DFT results

NbCuSn (Pnma)
functional: GGA-PBEsol
cell volume per atom: 16.8 Å³/atom

Mg2Al3GaO8 (R-3m)
functional: SG4
cell volume per atom: 9.7 Å³/atom

Y₂Au intermetallic (Pnma, orthorhombic)
functional: GGA-PBEsol
cell volume per atom: 25.4 Å³/atom
observed: volume = 26.05 Å³/atom (293 K, diffraction)

TiNi₈ intermetallic (I4/mmm, tetragonal)
functional: r²SCAN
cell volume per atom: 10.9 Å³/atom

stannite CdCu₂GeS₄
functional: LDA
cell volume per atom: 18.9 Å³/atom
observed: CdCu2GeS4 (Pmn21): volume = 19.85 Å³/atom (diffraction)

barium rhodium arsenide Ba₄RhAs (P1̄, triclinic)
functional: GGA-PBEsol
cell volume per atom: 46.5 Å³/atom

potassium gold carbide KAuC₂ (P4/mmm, tetragonal)
functional: PET-OMAD-S (machine-learned potential)
cell volume per atom: 23.1 Å³/atom

CuGa2AsSe2 (Cmc21)
functional: GGA-PBEsol
cell volume per atom: 22.2 Å³/atom

CaMg2SbAs (P3m1)
functional: GGA-PBEsol
cell volume per atom: 25.3 Å³/atom

barium nickel germanide BaNiGe (Pnma, orthorhombic)
functional: PET-MAD-S 1.6 (machine-learned potential)
cell volume per atom: 25.4 Å³/atom
observed: volume = 25.03 Å³/atom (293 K, diffraction)

RhCo₂Ir₆ intermetallic (Immm, orthorhombic)
functional: MACE-MPA-0 (machine-learned potential)
cell volume per atom: 13.7 Å³/atom

SrSiV₂O₈ (P3̄, trigonal)
functional: HSE
cell volume per atom: 13.3 Å³/atom